First-principles data

Task: estimate the PBE0@PBE result for high quartz (SiO2) (+3% biaxial strain in (0001), no Poisson relaxation).
Answer: computed energy gap 7.90 eV
In the lab, unstrained SiO2 (quartz, P3121) shows a band gap of 9.0 eV (approximate).

Task: estimate the DFT-PBEsol result for VCdAsO6 (#2).
Answer: computed energy gap 1.38 eV

Task: estimate the HSE06@PBE result for Li2TaPO6 (R3).
Answer: computed energy gap 5.39 eV

Q: What does DFT (r2SCAN) give for HMnO2 (#63) (remark: doubtful)?
A: The computed energy gap is 0.00 eV.

Task: estimate the GLLB-SC result for MgNaAs (#129) (uniaxial strain ∥ [001]: -1.5%).
Answer: computed energy gap 2.68 eV

Task: estimate the hybrid DFT (HSE06) result for ZrSiTe (#129) (uniaxial strain ∥ [110]: -2%).
Answer: computed energy gap 0.00 eV

Q: What does PBE+D3(BJ) give for monoclinic InSe (C2/m)?
A: The computed energy gap is 0.59 eV.
Experimentally, InSe (R3m) has a band gap of 1.35 eV (at an unstated temperature, from exciton peaks in transmission).

Q: What does GW (G₀W₀@LDA) give for NaI (#225) (uniaxial strain ∥ [111]: -3%)?
A: The computed energy gap is 5.52 eV.
In the lab, unstrained NaI (Fm-3m) shows a band gap of 5.89 eV.

Task: estimate the DFT-PBE result for MgZnO2 (P3m1) (+1% biaxial strain in the (0001) plane).
Answer: computed energy gap 1.71 eV
Experimentally, Mg0.5Zn0.5O (alloy) has a band gap of 4.5 eV (film, metastable solid solution).

Q: What does DFT (r2SCAN) give for CaCNSb (#160) (under 1.5 GPa)?
A: The computed energy gap is 0.27 eV.

Task: estimate the PBE+SOC result for Ca3SiS (P3m1) (at 2 GPa).
Answer: computed energy gap 0.76 eV

Q: What does rSCAN give for simple cubic Sn?
A: The computed energy gap is 0.00 eV.
Experiment gives Sn (α) a band gap of 0.0 eV (0 K, direct).

Q: What does HSE06@PBE give for a sheet of AsSbSe3?
A: The computed energy gap is 1.01 eV.

Q: What does HSE06@PBE give for Ag3CsO2 (#164) (under biaxial strain of -0.8% in the (0001) plane)?
A: The computed energy gap is 2.53 eV.

Q: What does GW (G₀W₀@PBE) give for GeSi3 (P-6m2) (+1.5% biaxial strain in the (11-20) plane)?
A: The computed energy gap is 0.70 eV.

Task: estimate the TPSS result for Mn3PtAs (P-4m2).
Answer: computed energy gap 0.00 eV

Q: What does DFT (r2SCAN) give for AuNaAs (#194)?
A: The computed energy gap is 0.00 eV.

Task: estimate the HSE06@PBE result for Si2N2O (#36) (uniaxial strain ∥ [001]: +1%).
Answer: computed energy gap 6.32 eV

Q: What does DFT-PBE give for KSbO3 (R-3) (on the lattice of AgSbO3)?
A: The computed energy gap is 2.93 eV.

Task: estimate the HSE06@PBE result for AlIn3O6 (#146) (-2.4% [0001] uniaxial strain, lateral dimensions fixed).
Answer: computed energy gap 3.24 eV

Task: estimate the HSE06@PBE result for ZnTe (#186).
Answer: computed energy gap 1.91 eV
As measured, ZnTe (F-43m) has a band gap of 2.39 eV (2 K).

Task: estimate the GW (G₀W₀@LDA) result for rutile MgF2 (P42/mnm) (-2.4% biaxial strain in the (001) plane).
Answer: computed energy gap 11.95 eV
Experimentally, unstrained MgF2 (P42/mnm) has an optical gap of 11.8 eV (single crystal, approximate one-photon absorption edge).

Q: What does DFT-PBEsol give for PbMnGd (#194) (remark: not the ground state)?
A: The computed energy gap is 0.00 eV.

Q: What does DFT-PBEsol give for InCuSe2 (#160) (+2% [11-20] uniaxial strain, lateral dimensions fixed)?
A: The computed energy gap is 0.00 eV.
As measured, InCuSe2 (phase not stated) has a band gap of 1.04 eV (direct, p-type).

Q: What does HSE06@PBE give for GeSiO4 (P2) (on the lattice of SnSiO4)?
A: The computed energy gap is 5.48 eV.

Q: What does hybrid DFT (HSE06) give for RbCOF3 (#14)?
A: The computed energy gap is 8.21 eV.

Q: What does PW91 give for Ga4AlAs5 (Cm)?
A: The computed energy gap is 0.46 eV.
When Al0.2Ga0.8As (alloy, F-43m) is measured, the band gap is 1.7 eV (film, host layers of quantum well solar cell).

Q: What does DFT-PBE give for SnZnCu2S3Se (#1) (uniaxial strain ∥ [010]: +3.6%) (remark: doubtful: the gap is so narrow that the bands may be crossed or inverted)?
A: The computed energy gap is 0.07 eV.

Task: estimate the DFT-PBEsol result for CuCoW (#151) (lattice fixed to that of WCoAl).
Answer: computed energy gap 0.00 eV

Task: estimate the DFT-PBE result for CuPt-ordered In2PAs (#160) (remark: doubtful: the gap is so narrow that the bands may be crossed or inverted).
Answer: computed energy gap 0.10 eV

Task: estimate the DFT-PBE result for In6SbAs2P3 (#157).
Answer: computed energy gap 0.00 eV

Task: estimate the DFT-PBEsol result for Hf2TiIrSi4 (Pm).
Answer: computed energy gap 0.00 eV